Computed values

Ba4SrTe5 (I4/mmm)
functional: vdW-DF2
remark: doubtful
electron effective mass: 0.42 electron masses

TaNb5N6 (R32)
functional: SCAN
density of states within about 0.4 eV of the Fermi level: 0.124 states/eV per atom

YTaN2 (R-3m)
functional: PET-OMAD-S (machine-learned potential)
bulk modulus: 240 GPa

Au2ZnSiS4 (Pmn21), under biaxial strain of -1.2% in the (001) plane
functional: HSE06
lowest optical phonon at the zone centre (negative if imaginary): -30.43 cm⁻¹

ScTiCu4GaAl (P4/mmm)
functional: PET-OMAD-S (machine-learned potential)
shear modulus (Hill average): 43.29 GPa
Young's modulus (Hill average): 115.7 GPa
elastic constant C11: 200.4 GPa
elastic constant C12: 47.19 GPa
elastic constant C13: 104.8 GPa
elastic constant C33: 144.5 GPa

Be4S3O (Amm2)
functional: MACE-MPA-0 (machine-learned potential)
remark: doubtful: the cell and its end members may not have kept one structure
energy of mixing from BeO and BeS in the P42/mnm structure: 181.6 meV/atom

CsGeAs (P3m1)
functional: PBEsol+D3
bulk modulus: 35 GPa

YInGaAlN4 (Pm)
functional: optPBE-vdW
formation energy: -0.85 eV per atom

SrAu4In (F-43m)
functional: r²SCAN-L
volume: 22.0 Å³ per atom

Rb2PdCuCl6 (Fm-3m)
functional: SevenNet-l3i5 (machine-learned potential)
volume: 24.5 Å³ per atom

MgZnTl2F6 (Fm-3m)
functional: r2SCAN
electron effective mass: 0.47 electron masses

magnesium metasilicate post-perovskite
functional: evGW@r²SCAN
calculated band gap: 8.68 eV
lab value: MgSiO3 (enstatite, Pbca): band gap = 8.8 eV (300 K, normal-incidence specular reflectance)

CaIn2SiGe (C2/m)
functional: BEEF-vdW
density of states within about 0.4 eV of the Fermi level: 0.177 states/eV per atom

gamma-MoC (P-6m2), +2% biaxial strain in the (0001) plane
functional: HSE06
calculated band gap: 0.00 eV
lab value: unstrained MoC (NaCl type, Fm-3m): band gap = 0 eV (a metal, no gap)

thenardite-type silver sulfate
functional: r²SCAN0+SOC
calculated smallest direct gap: 4.255 eV

NbSi5C6 (P3m1)
functional: LDA
density of states within about 0.4 eV of the Fermi level: 0.202 states/eV per atom

W2GaP (P4mm), in the W2SiP lattice
functional: r²SCAN+rVV10
density of states within about 0.2 eV of the Fermi level: 0.268 states/eV per atom
mean Fermi velocity: 4.073 10⁵ m/s

ScZrCdZn (P4mm)
functional: MACE-MPA-0 (machine-learned potential)
formation energy: -0.25 eV per atom

IrB4 (R-3m)
functional: TM
density of states within about 0.2 eV of the Fermi level: 0.421 states/eV per atom

LaY3O6 (Cm)
functional: r2SCAN
mean distance from Y to its 7 nearest neighbours: 2.400 Å
mean distance from La to its 7 nearest neighbours: 2.490 Å

V4InGa (C2/m)
functional: HSE12s+SOC
density of states within about 0.2 eV of the Fermi level: 0.447 states/eV per atom

Ru2GaAl (P4/mmm)
functional: LDA
elastic Debye temperature: 488.2 K

chalcopyrite silver aluminum sulfide
functional: PBEsol+D3(BJ)
mean electronic relative permittivity: 6.195
long-wavelength refractive index (mean over directions): 2.489
birefringence (extraordinary less ordinary index): -0.076
lab value: refractive index = 2.3 (chalcopyrite)

In3AlP4 (Pmm2)
functional: M06-SX
calculated band gap: 1.99 eV
lab value: In3AlP4 (alloy, P63mc): band gap = 2.05 eV (nanostructure, 300 K, cathodoluminescence)